Computed values

Compound; Space group; System; Theory; Remark; Result; lab value
tetragonal CeTiGe; I4/mmm; -; r²SCAN; -; magnetic moment 0.9 μB per atom; -
monoclinic Sb4Te3; C2/m; Mn_Sb (site 4 of 4), substituted fraction x = 1/24; HSE; doubtful: the moment doesn't fit the electron count, so bands are partly filled on this k-mesh; "calculated gap between filled and empty levels 0.000 eV; net spin moment of the cell 4.5 μB; largest spin moment on one atom 4.600 μB"; -
hexagonal Ca3IrAl3Si2(10-10); P-62m; d_slab = 11.8 Å; rev-vdW-DF2; -; density of states within about 0.2 eV of the Fermi level 0.607 states/eV per atom; -
cubic MgS; I-43m; -; GGA-PBEsol; -; volume 28 Å³ per atom; MgS (Fm-3m): volume 17.61 Å³/atom (diffraction)
tetragonal V2RhPd2(001); I4/mmm; d_slab = 9.4 Å; HSE; doubtful: it includes the strain energy of another functional's geometry; surface energy 1.1 J/m²; -
tetragonal NbMo2(001); I4/mmm; d_slab = 9.5 Å; GGA-PBEsol; -; surface energy 4.0 J/m²; -
orthorhombic HfSiC2; Pmc21; neutral V_Si, pure-element reservoirs, 32-atom supercell; revTPSS; doubtful: it includes the strain energy of another functional's geometry; formation energy 4.4 eV; -
monoclinic PbMn2I6; C2/m; sheet, 1 layer thick; r²SCAN+D3(BJ); -; formation energy -1.0 eV per atom; -